Calculations on B27 FeB (+0.8% biaxial strain in the (001) plane) with DFT (LDA) yield a DOS near EF (about ±0.2 eV) of 0.836 states/eV per atom, a DOS spin polarization near EF of -76.49 % and a max. atomic spin moment ms of 1.132 μ_B. Experiment gives unstrained FeB (Pnma) an ordered moment of 1.1 μB (for Fe, 4 K, magnetisation).
With PET-OMat-S (machine-learned potential), we obtain for trigonal Al2InN3 in P3m1 (+2% uniaxial strain along [11-20]) a mean atomic volume of 12.5 Å3/atom.